Within PBE, NaEuZn2 in P4/mmm is found to have a lattice constant a of 3.675 Å, a lattice constant c of 7.393 Å, a density of 5.083 g/cm³, a mean distance to the nearest neighbour of 3.186 Å, a shortest distance from Zn to its first shell of neighbours of 3.183 Å and a longest distance from Zn to its first shell of neighbours of 3.196 Å. Within r2SCAN, ordered Ge0.25Si0.75 in No. 166 is found to have a lattice constant a of 4.894 Å, a lattice constant c of 12.77 Å, a density of 2.950 g/cm³ and a mean distance to the nearest neighbour of 2.474 Å. Within r2SCAN, Sn6SiC5 in No. 8 (under an applied pressure of 4 GPa) is found to have a lattice constant a of 13.65 Å, a lattice constant b of 3.151 Å, a lattice constant c of 10.78 Å, a density of 6.633 g/cm³, a mean distance to the nearest neighbour of 2.003 Å and a shortest distance from Sn to its first shell of neighbours of 2.108 Å. Within PBEsol, Hf2Ti5N7 in No. 71 is found to have a lattice constant a of 3.041 Å, a lattice constant b of 4.312 Å, a lattice constant c of 21.24 Å, a density of 8.279 g/cm³, a mean distance to the nearest neighbour of 2.122 Å and a shortest distance from Hf to its first shell of neighbours of 2.156 Å. Within PBE, AgBiPI in Pm (at 1.5 GPa) is found to have a lattice constant a of 4.125 Å, a lattice constant b of 4.108 Å, a lattice constant c of 12.96 Å, a density of 7.277 g/cm³, a mean distance to the nearest neighbour of 2.729 Å and a mean distance from the I site to its first shell of neighbours of 3.123 Å. Within PBE, CoNiGeSi in No. 31 (under uniaxial strain of -0.75% in the [100] direction) is found to have a lattice constant a of 3.228 Å, a lattice constant b of 5.336 Å, a lattice constant c of 5.890 Å, a density of 7.147 g/cm³, a mean distance to the nearest neighbour of 2.308 Å and a shortest distance from Si to its first shell of neighbours of 2.261 Å. WAsBr in P-6m2 (at 6 GPa) was studied in PBE+D3(BJ), where its lattice constant a equals 3.075 Å, its lattice constant c equals 13.02 Å, its density equals 10.55 g/cm³, its mean distance to the nearest neighbour equals 2.604 Å, its shortest distance from As to its first shell of neighbours equals 2.577 Å and its longest distance from As to its first shell of neighbours equals 2.577 Å. Within PBE, Ca3Fe3Sb4 in No. 43 is found to have a lattice constant a of 13.83 Å, a lattice constant b of 14.00 Å and a lattice constant c of 9.875 Å. Within PBEsol, MoRu2Al in No. 225 (under an applied pressure of 3 GPa) is found to have a lattice constant a of 6.033 Å, a density of 9.831 g/cm³, a mean distance to the nearest neighbour of 2.613 Å, a shortest distance from Ru to its first shell of neighbours of 2.613 Å, a longest distance from Ru to its first shell of neighbours of 2.613 Å and a change in volume of -1.088 %. In experiments on PtS (P42/mmc), a = 3.48, c = 6.11 Å (tetragonal, X-ray diffraction) and the density is 10.254 g/cm³ (cooperite, 298 K, X-ray diffraction). PtS in No. 131 was studied in PBEsol, where its lattice constant a equals 3.474 Å, its lattice constant c equals 6.068 Å, its density equals 10.30 g/cm³ and its mean distance to the nearest neighbour equals 2.306 Å. Zn8S7Se in P3m1 was studied in LDA, where its lattice constant a equals 3.760 Å, its lattice constant c equals 24.61 Å, its density equals 4.553 g/cm³ and its mean distance to the nearest neighbour equals 2.295 Å. Experiment gives Ag2Se (P212121) a density of 8 g/cm³. Within PBE, Ag2Se in No. 225 is found to have a lattice constant a of 6.441 Å, a density of 7.325 g/cm³, a mean distance to the nearest neighbour of 2.789 Å, a shortest distance from Ag to its first shell of neighbours of 2.789 Å and a longest distance from Ag to its first shell of neighbours of 2.789 Å. Measurements on YCo4B (P6/mmm) find a = 5.026 Å (CeCo4B type, 298 K). YCo4B in No. 191 was studied in PBEsol, where its lattice constant a equals 4.926 Å, its lattice constant c equals 6.754 Å, its density equals 7.849 g/cm³ and its mean distance to the nearest neighbour equals 2.225 Å. W2Co2CuAl3 in No. 47 (under an applied pressure of 8 GPa) was studied in PBE, where its lattice constant a equals 3.597 Å, its lattice constant b equals 3.948 Å, its lattice constant c equals 7.287 Å, its density equals 10.11 g/cm³, its mean distance to the nearest neighbour equals 2.542 Å and its shortest distance from W to its first shell of neighbours equals 2.537 Å. As measured, LiSbS2 (C2/c) has a = 8.021, b = 7.924, c = 6.699 Å (293 K, powder X-ray diffraction, on the paper's own axes). LiSbS2 in C2/c (-0.8% uniaxial strain along [010]) was studied in PBEsol, where its lattice constant a equals 7.611 Å, its lattice constant b equals 7.546 Å, its lattice constant c equals 6.662 Å, its density equals 4.077 g/cm³ and its mean transverse strain equals 0.137 %. Ga3BP3Sb in No. 156 was studied in PBEsol, where its lattice constant a equals 3.772 Å, its lattice constant c equals 12.75 Å, its density equals 4.595 g/cm³ and its mean distance to the nearest neighbour equals 2.298 Å.